{"formula": "B2 VRu", "sg": "Pm-3m", "xc": "PBE", "electronic DOS in a window of about ±0.2 eV centered on the Fermi energy [states/eV per atom]": 1.635, "mean magnitude of the group velocity on the Fermi surface [10⁵ m/s]": 2.943}
{"formula": "Mn₂LaKO₆", "sg": "P4/mmm", "case": "ferromagnetic", "xc": "PBEsol", "remark": "doubtful", "electronic DOS in a window of about ±0.2 eV centered on the Fermi energy [states/eV per atom]": 0.190, "spin polarization near E_F [%]": 99.35}
{"formula": "alpha-Sn", "xc": "revTPSS", "remark": "doubtful", "electronic DOS in a window of about ±0.2 eV centered on the Fermi energy [states/eV per atom]": 0.076}
{"formula": "Fe4CoPt2Ni", "sg": "Cm", "case": "-2.25% biaxial strain in the (001) plane", "xc": "PBEsol", "electronic DOS in a window of about ±0.2 eV centered on the Fermi energy [states/eV per atom]": 0.846, "spin polarization near E_F [%]": -31.44, "maximum atom-resolved spin moment [μB]": 2.721, "E_strain [meV per atom]": 11.14, "mean in-plane stress σ_∥ (positive = tensile) [GPa]": -6.937}
{"formula": "SrAg2Si2", "sg": "I4/mmm", "xc": "PBEsol", "electronic DOS in a window of about ±0.2 eV centered on the Fermi energy [states/eV per atom]": 0.295}
{"formula": "SnLuPBr", "sg": "R3m", "xc": "PBE", "electronic DOS in a window of about ±0.2 eV centered on the Fermi energy [states/eV per atom]": 0.579, "mean magnitude of the group velocity on the Fermi surface [10⁵ m/s]": 2.490}
{"formula": "Ni₂La", "sg": "Fd3̄m", "case": "at the lattice parameters of HfNi₂", "xc": "PBEsol", "electronic DOS in a window of about ±0.2 eV centered on the Fermi energy [states/eV per atom]": 0.606, "maximum atom-resolved spin moment [μB]": 0.000}
{"formula": "Pb₃Ge₂Si", "sg": "P3m1", "case": "at a pressure of 1 GPa", "xc": "PBE+D3(BJ)", "electronic DOS in a window of about ±0.2 eV centered on the Fermi energy [states/eV per atom]": 0.143}
{"formula": "Bi₂In₂Te₃", "sg": "R3̄m", "xc": "LDA (VWN)", "electronic DOS in a window of about ±0.2 eV centered on the Fermi energy [states/eV per atom]": 0.400}
{"formula": "rock-salt VN", "sg": "Fm3̄m", "xc": "PBE", "electronic DOS in a window of about ±0.2 eV centered on the Fermi energy [states/eV per atom]": 0.844, "mean magnitude of the group velocity on the Fermi surface [10⁵ m/s]": 4.309, "Voigt–Reuss–Hill shear modulus [GPa]": 163.3, "modulus of elasticity (Hill average) [GPa]": 418.4, "elastic stiffness constant C11 [GPa]": 623.6, "elastic stiffness constant C12 [GPa]": 165.6, "experimental value": "shear modulus 159 GPa (isotropic average), Young's modulus 357 GPa (NaCl type); VN (Fm-3m): C12 135 GPa (film, line-focus acoustic microscopy); VN (cubic, Fm-3m): C11 530 GPa (epitaxial single-crystal film on MgO(001), 1.2 um thick, SAW velocity directional variation)"}
{"formula": "B2 AlCo", "sg": "Pm3̄m", "xc": "WC", "electronic DOS in a window of about ±0.2 eV centered on the Fermi energy [states/eV per atom]": 0.420, "mean magnitude of the group velocity on the Fermi surface [10⁵ m/s]": 3.200}
{"formula": "Bi₂PbMg", "sg": "P4/mmm", "xc": "LDA", "electronic DOS in a window of about ±0.2 eV centered on the Fermi energy [states/eV per atom]": 0.485, "mean magnitude of the group velocity on the Fermi surface [10⁵ m/s]": 9.767}